Computed values

With r²SCAN, we obtain for IrCoAl2 [P4/mmm] (+1% biaxial strain in the (001) plane) a cell volume per atom of 12.6 Å³ per atom.

Calculations on lead magnesium zinc sulfide (Pb2MgZnS4) [Pm, #6] with PET-MAD-S 1.6 (machine-learned potential) (remark: without LO-TO splitting) yield an ω_max(Γ) of 360 1/cm.

With GGA-PBEsol, we obtain for NiO [Fm-3m] (no spin) a unit cell dimension a of 4.093 Å, a density ρ of 7.235 g/cc and a mean nearest-neighbor separation of 2.047 Å. When NiO (Fm-3m) is measured, a = 4.177 Å (undoped). When NiO (bunsenite, Fm-3m) is measured, the density is 6.67 g/cm³.

Calculations on Cs2U2O7 [C2/m] (+2.25% biaxial strain in the (001) plane) with GGA-PBEsol yield a cell volume per atom of 20.0 Å³ per atom.

Calculations on CuPTe3 [P42/mnm, #136] with MS-PBEl yield a D(E) averaged from about 0.4 eV below to about 0.4 eV above EF of 0.486 states/eV per atom.

Calculations on Zr4RuAu [P4/mmm] with PET-OMat-S (machine-learned potential) yield a polycrystalline shear modulus in the Voigt-Reuss-Hill approximation of 49.04 GPa, a Hill Young's modulus EH of 129.8 GPa, a single-crystal elastic constant C11 of 209.5 GPa, a single-crystal elastic constant C12 of 74.42 GPa, a single-crystal elastic constant C13 of 96.54 GPa and a single-crystal elastic constant C33 of 152.3 GPa.

Calculations on Sc4CuZnGa2 intermetallic [R-3m, #166] with PET-OMat-S (machine-learned potential) yield a cell volume per atom of 18.5 Å³ per atom.

Calculations on sodium scandium hydride (Na2ScH5) [P4/mmm, #123] with PET-OMAD-S (machine-learned potential) (remark: without LO-TO splitting) yield an ω_max(Γ) of 1878 1/cm.

With GGA-PBEsol, we obtain for huntite-type Al3YB4O12 (at 16 GPa) an electron band mass of 1.67 m0.

With evGW0@PBEsol, we obtain for Li2CdSiSe4 [Pmn21] a calculated Eg of 3.31 eV.

With r²SCAN, we obtain for iron magnesium germanide (FeMg6Ge2) [P-62m, #189] (-4.5% biaxial strain in the (11-20) plane) a cell volume per atom of 17.6 Å³ per atom.

Calculations on C12H14N2O2Te4 [P21/c] with r²SCAN+D3(BJ) yield a cell volume per atom of 12.8 Å³ per atom.

With HSE, we obtain for manganese selenide [P-3m1, #164] (-2% biaxial strain in the (0001) plane) (remark: doubtful: the result may have an error that comes from the set-up or the analysis) a threshold energy for strong absorption (10 per micrometer) of 3.197 eV, a spectral reflectance at 589 nm of 19.68 %, an index of refraction at 589 nm of 2.594, an index of refraction at 193 nm of 2.478 and an imaginary part of the refractive index at 193 nm of 1.234. In the lab, unstrained MnSe (Fm-3m) shows a refractive index of 3.12 (at 589 nm).

With mBJ, we obtain for β-Y2Si2O7 [C2/m] (at 3 GPa) an electron band mass of 1.59 m0.

Calculations on In4GaP3As2 [Imm2] (-1% biaxial strain in the (001) plane) with HSE yield a unit cell dimension a of 4.122 Å, a lattice parameter b of 20.70 Å, a cell parameter along the c axis of 5.934 Å, a density ρ of 5.063 g/cc, a mean nearest-neighbor separation of 2.496 Å and a minimum first-shell distance around Ga of 2.376 Å.

With MS2, we obtain for SrTeWO6 [P3, #143] an electron band mass of 1.90 m0.

Calculations on C15H7Cl2N4O2 [P21/c, #14] (at 0.5 GPa) with rVV10 (remark: doubtful: the gap is so narrow that the bands may be inverted) yield a direction-averaged hole mass mh (harmonic mean) of 0.905 m0.

With rev-vdW-DF2, we obtain for Bi6S2Te7 [C2/m, #12] (-4.5% biaxial strain in the (100) plane, other dimensions held) an E_strain of 46.80 meV/atom and an average in-plane stress (tensile positive) of -5.655 GPa.

With rVV10, we obtain for CsCl-type uranium antimonide a bulk elastic modulus of 76 GPa. In experiments on it, the bulk modulus is 84 GPa (8-coordinate, high-pressure phase).

Calculations on Sn2HfS4Se2 [P-3m1, #164] with MACE-MPA-0+D3(BJ) (machine-learned potential) yield a lowest optical phonon frequency at Γ (imaginary shown as negative) of 18.81 1/cm.

With GGA-PBEsol, we obtain for Pd6CoAl2 intermetallic [Fmmm, #69] (+2% biaxial strain in the (001) plane) a net magnetic moment μ of 0.25 μB per atom.

With GGA-PBEsol, we obtain for SrPd2In [Pmma] (+2% biaxial strain in the (001) plane) a cell volume per atom of 22.6 Å³ per atom.

With MACE-MPA-0+D3(BJ) (machine-learned potential), we obtain for magnesium cadmium zinc oxide (Mg2CdZnO4) [Pm, #6] (+1.6% uniaxial strain along [100]) a cell volume per atom of 13.0 Å³ per atom.

Calculations on indium gallium aluminum phosphide (InGa2Al3P6) [R3, #146] with DFT-LDA yield a cell volume per atom of 20.8 Å³ per atom.

Calculations on Zr2HfS2Te4 [Cm, #8] (+1.2% biaxial strain in the (001) plane) with rev-vdW-DF2 yield a cell volume per atom of 28.3 Å³ per atom.

With SevenNet-0+D3(BJ) (machine-learned potential), we obtain for C26H16Se2 [P2/c, #13] (remark: doubtful: it relaxed to a cell whose proportions differ from the given one's by over 8%) a lowest optical phonon frequency at Γ (imaginary shown as negative) of 25.60 1/cm.

With HSE, we obtain for CrIrGa intermetallic [P3m1, #156] a lowest optical phonon frequency at Γ (imaginary shown as negative) of 96.26 1/cm.

Calculations on Hg4CdMgSe2Te4 [C2, #5] with HSE yield a cell volume per atom of 32.4 Å³ per atom.

Calculations on ZnTe [F-43m] with MACE-MPA-0 (machine-learned potential) yield a cell volume per atom of 29.9 Å³ per atom. Measurements on it find a volume of 28.22 Å³/atom (diffraction).

With r²SCAN+D3(BJ), we obtain for W2V2S7Te [P3m1, #156] (on the lattice of Nb2W2S7Te) a calculated Eg of 0.00 eV.

With GW (G₀W₀@r²SCAN), we obtain for Ca3MgS4 [Cmmm] a threshold energy for strong absorption (10 per micrometer) of 5.540 eV, a spectral reflectance at 589 nm of 12.80 %, an index of refraction at 589 nm of 2.114, an imaginary part of the refractive index at 589 nm of 0.000, an index of refraction at 193 nm of 3.077 and an imaginary part of the refractive index at 193 nm of 0.871.

Calculations on MoO3 [Cmcm] (+1% uniaxial strain along [100]) with rev-vdW-DF2 (remark: doubtful: the gap is so narrow that the bands may be crossed or inverted) yield a calculated Eg of 0.07 eV. As measured, unstrained MoO3 (orthorhombic alpha-MoO3, Pnma) has a band gap of 3.2 eV.